Calculated properties

At the SevenNet-l3i5 (machine-learned potential) level, Zr3As2O3 (Cmcm, no. 63) shows a lowest optical phonon at the zone centre (negative if imaginary) of -243.5 cm⁻¹.
According to DFT-PBEsol, Mg4HgS5 (I-4m2, no. 119) has a formation energy of -1.17 eV per atom.
According to MACE-MPA-0+D3(BJ) (machine-learned potential), 1T-platinum disulfide (+1.12% shear strain between [1-100] and [0001]) has a lowest optical phonon at the zone centre (negative if imaginary) of 276.1 cm⁻¹.
At the DFT-PBEsol level, AuTaZr2N (P4/mmm, no. 123) shows a formation energy of -0.92 eV per atom.
According to DFT (LDA), MgSr2Se3 (P-3m1, no. 164) has a hole mass (harmonic mean over directions) of 0.360 m_e.
According to DFT-HSE06, Al2In4AsPSb4 (C2, no. 5) (at 3 GPa) has a theoretical band gap of 0.90 eV.
According to PET-OMat-S (machine-learned potential), ZnPdRhGe (P4mm, no. 99) has a lowest optical phonon at the zone centre (negative if imaginary) of 70.87 cm⁻¹.
According to HSE06+D3(BJ), VWS2Se2 (P-6m2, no. 187) has a bulk modulus of 68 GPa.
According to PET-OMat-S (machine-learned potential), InAgRh2 (P4/mmm, no. 123) has an elastic constant C44 of 84.52 GPa and a Poisson's ratio (Hill average) of 0.363.
According to DFT-PBEsol, NbCrN (P4/nmm) (+2% uniaxial strain along [001], other dimensions held) has a lowest optical phonon at the zone centre (negative if imaginary) of 136.0 cm⁻¹.
As measured, N2 (Pa-3) has an optical gap of 8.5 eV (film, 6 K, VUV absorption). At the HISS level, N (C2/c) (at 8 GPa) shows a theoretical band gap of 9.58 eV.
According to DFT-HSE06, gamma-titanium aluminide (remark: without LO-TO splitting) has a highest zone-center phonon of 298 cm⁻¹.
According to r2SCAN+SOC, Sn2Si3 (Imm2, no. 44) has a density of states within about 0.2 eV of the Fermi level of 0.048 states/eV per atom.
At the DFT-HSE06 level, MoNbTiGe (P4mm, no. 99) shows a theoretical band gap of 0.00 eV.
At the PBEsol+DMFT level, NbTiCN (Pmm2, no. 25) shows a largest lasting moment of a d shell in the paramagnet of 0.154 μB, a largest instantaneous moment of a d shell of 1.609 μB and a mass enhancement of the quasiparticles of 1.146.
According to HSE06+BSE, calcium metavanadate (C2/m, no. 12) (-0.5% uniaxial strain along [001]) has a binding energy of the lowest direct exciton of 1.806 eV, an energy of the lowest bright exciton of 2.702 eV and a refractive index at 589 nm with excitons of 2.130.
According to DFT-PBEsol, V2CuO4 (Fd-3m, no. 227) (remark: not the ground state) has a formation energy of -1.93 eV per atom.
According to PBEsol+DMFT, Al3Rh2Nb (P4/mmm, no. 123) has a largest lasting moment of a d shell in the paramagnet of 0.089 μB, a largest instantaneous moment of a d shell of 1.711 μB and a mass enhancement of the quasiparticles of 1.088.
According to DFT-r2SCAN, NbW2TiC2 (Pm, no. 6) has a mean distance from the W site to its 3 nearest neighbours of 2.111 Å.
At the DFT-HSE06 level, SrAuP (P-6m2) shows a density of states within about 0.2 eV of the Fermi level of 0.160 states/eV per atom, a mean Fermi velocity of 4.060 10⁵ m/s, a shear modulus (Hill average) of 38.20 GPa, a Young's modulus (Hill average) of 96.77 GPa, an elastic constant C11 of 150.1 GPa and an elastic constant C12 of 61.09 GPa.
At the PET-OMat-S (machine-learned potential) level, K2VI3F (Immm) shows a volume of 33.6 Å³ per atom.
At the DFT-PBEsol level, KLaO2 (R-3m) (at 5 GPa) shows a lowest optical phonon at the zone centre (negative if imaginary) of 108.7 cm⁻¹, a mean lattice thermal conductivity at 300 K of 7.282 W/(m K), a lattice thermal conductivity across the c axis at 300 K of 8.692 W/(m K), a lattice thermal conductivity along the c axis at 300 K of 4.463 W/(m K) and a mean lattice thermal conductivity at 300 K with a single isotope of each element of 7.313 W/(m K).
At the DFT-r2SCAN level, KHCl2 (I4/mcm, no. 140) shows an electron effective mass of 0.43 electron masses.
At the DFT-HSE06 level, Zr4In2CO (P-3m1) shows a theoretical band gap of 0.00 eV.